Compound, Space group, System, Method, Result, measured
trigonal Ir2TeSeF2, "P3m1, No. 156", "P3m1 ordered phase, 25% dissimilar pairs", r2SCAN+rVV10, electronic density of states near the Fermi level (within about 0.4 eV) 0.618 states/eV per atom; energy difference ΔE with respect to the P3m1 arrangement having 50% dissimilar-atom pairs 425.9 meV atom⁻¹, -
trigonal Si3C2Sn, "P3m1, No. 156", -, optB88-vdW, electronic density of states near the Fermi level (within about 0.4 eV) 0.102 states/eV per atom, -
monoclinic La5ScAs6, "C2/m, No. 12", -, DFT (PBEsol), electronic density of states near the Fermi level (within about 0.4 eV) 0.190 states/eV per atom, -
trigonal TiSn3S7Te, "P3m1, No. 156", -, MS2, electronic density of states near the Fermi level (within about 0.4 eV) 0.220 states/eV per atom, -
orthorhombic LaMoAl4, "Pmma, No. 51", -, DFT (PBEsol), electronic density of states near the Fermi level (within about 0.4 eV) 0.523 states/eV per atom, -
triclinic AgAuGa2Te8, "P-1, No. 2", -, DFT-LDA, electronic density of states near the Fermi level (within about 0.4 eV) 0.512 states/eV per atom, -
LaFeO3, R-3c, spins up-up-down-down, DFT (PBEsol), electronic density of states near the Fermi level (within about 0.4 eV) 0.633 states/eV per atom; maximum local spin moment 2.340 μ_B; energy referenced to the calculation started from parallel spins 120.4 meV per Fe atom, "LaFeO3 (Pnma): ordered moment 4.65 μB (for Fe, 43 K, neutron powder diffraction)"
monoclinic Ag3Rh3Ir6Al4, "Cm, No. 8", -, r2SCAN meta-GGA, electronic density of states near the Fermi level (within about 0.4 eV) 0.809 states/eV per atom, -
tetragonal Cr2Ru5Rh5, "P4mm, No. 99", "P4mm ordered phase, 62% dissimilar pairs", rVV10, electronic density of states near the Fermi level (within about 0.4 eV) 1.159 states/eV per atom, -
cubic manganic fluoride, "Pm-3m, No. 221", alternating spin-up and spin-down (111) planes, DFT (PBEsol), electronic density of states near the Fermi level (within about 0.4 eV) 0.547 states/eV per atom; maximum local spin moment 3.355 μ_B; energy relative to the FM-initialized state 366.3 meV per Mn atom, "MnF3 (monoclinic, C2/c): ordered moment 4 μB (for Mn, 4.2 K)"
Sc6AsP2Sb3, C2/m, "-1.5% biaxial strain in the (010) plane, other dimensions held", HSE12s+SOC, electronic density of states near the Fermi level (within about 0.4 eV) 0.150 states/eV per atom, -
trigonal FeSb2O6, "P-31c, No. 163", -, r2SCAN meta-GGA, electronic density of states near the Fermi level (within about 0.4 eV) 0.280 states/eV per atom; spin polarisation in the vicinity of the Fermi level -82.48 %; maximum local spin moment 3.870 μ_B, -
monoclinic WMo2TaO8, "P2/m, No. 10", shear strain of +2.25% between the [100] and [001] directions, r2SCAN meta-GGA, electronic density of states near the Fermi level (within about 0.4 eV) 0.421 states/eV per atom; E(ε) − E(0) 5.558 meV atom⁻¹; stress in shear 7.068 GPa, -
cubic ZnTi2O4, "Fd-3m, No. 227", -2% biaxial strain parallel to (111), r2SCAN meta-GGA, electronic density of states near the Fermi level (within about 0.4 eV) 0.560 states/eV per atom; E(ε) − E(0) 6.558 meV atom⁻¹; ⟨σ∥⟩ (tension positive) -4.849 GPa, -
orthorhombic MgNiZn10, "Imm2, No. 44", -, DFT (PBEsol), electronic density of states near the Fermi level (within about 0.4 eV) 0.216 states/eV per atom, -
orthorhombic Zr3Bi2P, "Cmcm, No. 63", -, HSEsol, electronic density of states near the Fermi level (within about 0.4 eV) 0.394 states/eV per atom, -
trigonal Nb2MoReSe8, "P3m1, No. 156", -, rev-vdW-DF2, electronic density of states near the Fermi level (within about 0.4 eV) 0.533 states/eV per atom, -
trigonal TiSn3S2Se4Te2, "P3m1, No. 156", same cell size and shape as TiMo3S2Se4Te2, rev-vdW-DF2, electronic density of states near the Fermi level (within about 0.4 eV) 0.655 states/eV per atom, -
ScPdGa, Pnma, -, LDA (VWN), electronic density of states near the Fermi level (within about 0.4 eV) 0.554 states/eV per atom, -
V4S5Se2Te, P3m1, -, rev-vdW-DF2, electronic density of states near the Fermi level (within about 0.4 eV) 0.605 states/eV per atom; spin polarisation in the vicinity of the Fermi level -15.98 %; maximum local spin moment 0.771 μ_B, -
Nb16AgAu, C2/m, -, r2SCAN meta-GGA, electronic density of states near the Fermi level (within about 0.4 eV) 0.912 states/eV per atom, -
CoAl6Ge2, P-6, -, TASK, electronic density of states near the Fermi level (within about 0.4 eV) 0.248 states/eV per atom, -
Ag3GeS4, Pmn21, -, DFT (PBEsol), electronic density of states near the Fermi level (within about 0.4 eV) 0.558 states/eV per atom, -
Ir5Co, Amm2, spins 90° spiral, BLYP, electronic density of states near the Fermi level (within about 0.4 eV) 1.434 states/eV per atom; maximum local spin moment 1.558 μ_B, -